Computed values

GGA-PBE run on gallium nitride (GaN), under biaxial strain of -0.75% in the (0001) plane finished: E(ε) − E(0) = 1.595 meV atom⁻¹, direction-averaged in-plane stress σip (positive for tension) = -2.997 GPa
GGA-PBE run on AuCu3-type YSn3 in Pm-3m finished: mean atomic volume = 26.4 Å^3/atom
GGA-PBE run on Ti₃AlN in Pm3̄m, #221, under uniaxial strain of +1.5% in the [110] direction finished: lowest zone-centre optic mode frequency (negative when imaginary) = 119.2 cm⁻¹
PBE+D3(BJ) run on HfZrS₃Se in P3m1, #156, under uniaxial strain of -1% in the [0001] direction finished: average strain perpendicular to the loading direction = 0.062 %
PBE+D3(BJ) run on Al₃P₂As in P3m1, #156 finished: average high-frequency dielectric constant = 8.507
MACE-MPA-0 (machine-learned potential) run on SrIn₂SbP in P6₃mc, #186 finished: lowest zone-centre optic mode frequency (negative when imaginary) = 27.93 cm⁻¹
SevenNet-l3i5 (machine-learned potential) run on MgHg₂S₃ in P3m1, #156 finished: Hill shear modulus = 14.88 GPa, Hill-averaged Young's modulus = 40.48 GPa, elastic constant C11 = 72.91 GPa, elastic constant C12 = 39.51 GPa, elastic constant C13 = 33.50 GPa, elastic constant C33 = 75.22 GPa
GGA-PBEsol run on lithium chromate (Li₂CrO₄) in Cmcm, #63 (remark: doubtful) finished: electron effective mass = 2.08 m₀
LDA run on ScB₃N₄ in Imm2, #44, under an applied pressure of 3 GPa finished: mean density of states in a window of roughly ±0.2 eV centred on EF = 0.129 states/eV per atom
optB86b-vdW run on HfNb5N6 in P-6m2, -1.2% uniaxial strain along [11-20] finished: mean density of states in a window of roughly ±0.4 eV centred on EF = 0.236 states/eV per atom
LDA run on InAlN₂ in P3m1, #156, under uniaxial strain of +2% in the [0001] direction finished: E(ε) − E(0) = 4.798 meV atom⁻¹, applied uniaxial stress (σ > 0 for tension) = 6.101 GPa
GGA-PBEsol run on MnFe in Pm3̄m, #221 finished: total magnetic moment per atom = 1.47 μB/atom
GGA-PBE run on GeHfO4 in P-421m finished: mean atomic volume = 11.3 Å^3/atom [observed: GeHfO4 (I41/a): volume 10.34 Å³/atom (diffraction)]
GGA-PBEsol run on FeCrB7C in Pm finished: mean atomic volume = 7.0 Å^3/atom
GGA-PBE run on Ga₅AlP₆ in Cm, #8, under +1.5% shear between [001] and [010] finished: calculated minimum direct band gap = 1.581 eV
SCAN run on CsCl-type HfRu finished: mean density of states in a window of roughly ±0.2 eV centred on EF = 0.179 states/eV per atom, mean Fermi velocity ⟨vF⟩ = 8.202 10⁵ m/s, Hill shear modulus = 112.8 GPa, Hill-averaged Young's modulus = 288.5 GPa, elastic constant C11 = 417.9 GPa, elastic constant C12 = 116.8 GPa
GFN1-xTB (tight binding) run on HfTi₃O₈ in Cmmm, #65, under biaxial strain of +1.5% in the (010) plane finished: calculated minimum direct band gap = 1.456 eV
GGA-PBE run on fluorite-type cobalt disilicide in Fm3̄m, #225 finished: lattice parameter along the a axis = 5.360 Å, volumetric mass density = 4.965 g/cc, mean NN distance = 2.321 Å, shortest Co nearest-neighbour distance = 2.321 Å, d_max from Co to its first coordination shell = 2.321 Å [observed: a = 5.37 Å (CaF2 type), density 4.9 g/cm³ (300 K)]
GGA-PBE run on InGaS₂, 2D sheet, in-plane εxx = εyy = -1% finished: mean NN distance = 2.453 Å, separation of the outermost nuclei along the surface normal = 4.984 Å, shortest S nearest-neighbour distance = 2.401 Å, d_max from S to its first coordination shell = 2.505 Å
WC run on MgAuF₃ in Pm3̄m, #221 (remark: without LO-TO splitting) finished: highest Γ-point phonon frequency = 547 cm⁻¹
CHGNet 0.3.0 (machine-learned potential) run on NbCrN₂ in Pmm2, #25, under uniaxial strain of +2.4% in the [001] direction finished: mean atomic volume = 9.9 Å^3/atom
GGA-PBEsol run on Re2S3Se, sheet, on the lattice of W2S3Se (remark: doubtful: the cells may differ in a second way, such as a distortion that only some of them made, so their differences needn't come from the stated change) finished: E_vac − EF = 4.58 eV
GGA-PBE run on rock-salt cadmium sulfide, under an applied pressure of 3 GPa (remark: without LO-TO splitting) finished: highest Γ-point phonon frequency = 145 cm⁻¹ [observed: CdS (F-43m): highest zone-centre phonon 246 cm⁻¹ (film, 4.1 nm, 100 K, in situ resonant Raman)]
LDA run on FeCoPt₂B₄ in Pm, #6 finished: shortest B nearest-neighbour distance = 1.804 Å, d_max from B to its first coordination shell = 2.247 Å